DFT (PBEsol) gives trigonal WSiC2 (space group P3m1) a density of 8.540 g/cm³, a mean distance to the nearest neighbour of 1.930 Å, a lattice constant a of 3.092 Å, a lattice constant c of 22.16 Å and a mean distance from the W site to its 4 nearest neighbours of 2.039 Å. DFT (PBEsol) predicts that Hf3Si3N8 (space group P-6) has a mean electron effective mass of 0.43 electron masses. rVV10 predicts that hexagonal RuPBr (space group P-6m2) (at 1 GPa) has a net magnetic moment of 0.60 μB per atom. HSE06@PBE predicts that trigonal ordered Cd0.75Zn0.25S (space group P3m1) has a theoretical smallest direct gap of 2.357 eV. LAK predicts that rhombohedral InGaZnO4 (space group R3m) (-1.2% uniaxial strain along [0001]) has a theoretical smallest direct gap of 1.996 eV. As measured, unstrained InGaZnO4 (R-3m) has a band gap of 3.27 eV (powder, optical gap). DFT (PBEsol) gives trigonal In2AlAs2Sb (space group P3m1) (at 1 GPa) a volume of 28.0 Å³ per atom. DFT (PBE) gives α-Ti (space group P63/mmc) a resistivity times mean free path, ρλ (in the basal plane) of 12.35 10⁻¹⁶ Ω m² and a resistivity times mean free path, ρλ (along c) of 9.782 10⁻¹⁶ Ω m². MACE-MPA-0+D3(BJ) (machine-learned potential) predicts that rhombohedral ScSb3Se4Te2 (space group R3m) has a volume of 27.2 Å³ per atom. r2SCAN+D3(BJ) gives monoclinic HfPtS4 (space group P2/m) (+1.5% biaxial strain in the (100) plane) a volume of 20.9 Å³ per atom. DFT (PBEsol) predicts that monoclinic W3Ag (space group P2/m) has a formation energy of 0.46 eV per atom. r2SCAN meta-GGA predicts that HfTiO4 (space group Pc) (-0.75% uniaxial strain along [001]) (remark: doubtful) has a mean electron effective mass of 2.86 electron masses. MACE-MPA-0 (machine-learned potential) predicts that monoclinic HfMoV2S8 (space group P2/m) has a bulk modulus of 70 GPa.